First-principles data

| Compound | Symmetry | System | measured | Theory | Remark | Result |
|---|---|---|---|---|---|---|
| MoTaSTe3 | P3m1 | - | - | PBE+D3(BJ) | - | ρ 8.307 g cm⁻³; ⟨dNN⟩ 2.643 Å; unit-cell parameter a 3.471 Å; c-axis lattice parameter 13.25 Å; average distance from the Ta site to its 3 nearest neighbors 2.470 Å |
| CoCrMn2 | Pmm2, #25 | - | - | DFT-LDA | - | atomic volume 10.1 A^3/atom |
| Sn2SrPbO6 | Fm-3m, #225 | - | - | DFT-LDA | - | computed min. direct gap 1.330 eV |
| GaPt2 | P-62m, #189 | - | GaPt2 (Pmma): volume = 14.74 Å³/atom (diffraction) | rev-vdW-DF2 | - | atomic volume 15.2 A^3/atom |
| ferroelectric NbLiO3 | - | - | volume = 10.62 Å³/atom (293 K, diffraction) | DFT (PBE) | - | atomic volume 11.0 A^3/atom |
| Hg2CuNi | P4/mmm, #123 | - | - | DFT (PBE) | - | DOS near EF (about ±0.2 eV) 0.523 states/eV per atom; Fermi velocity averaged over the Fermi surface 6.275 10⁵ m/s |
| Fe2BiTiO6 | R3, #146 | - | - | DFT (PBE) | doubtful: it includes the strain energy of another functional's geometry | ΔHf -1.66 eV/atom |
| FeTe | P63/mmc, #194 | - | FeTe (P4/nmm): ordered moment = 2.3 μB (for Fe, approximate) | RPBE | not the ground state | DOS near EF (about ±0.2 eV) 1.659 states/eV per atom; Fermi velocity averaged over the Fermi surface 1.316 10⁵ m/s; largest local magnetic moment (spin contribution) 2.837 Bohr magnetons |
| MgS2 | R-3m, #166 | started as C2/m | - | LDA (VWN) | - | computed min. direct gap 0.909 eV |
| SnCd2SiO6 | R3, #146 | - | - | DFT (PBE) | - | atomic volume 12.1 A^3/atom |
| Zr3N2O3 | Cmcm, #63 | +0.5% uniaxial strain along [001] | - | PET-OMAD-S (machine-learned potential) | - | atomic volume 14.1 A^3/atom |
| Os2Sc2O7 | Fd-3m, #227 | - | - | r2SCAN meta-GGA | - | atomic volume 11.1 A^3/atom |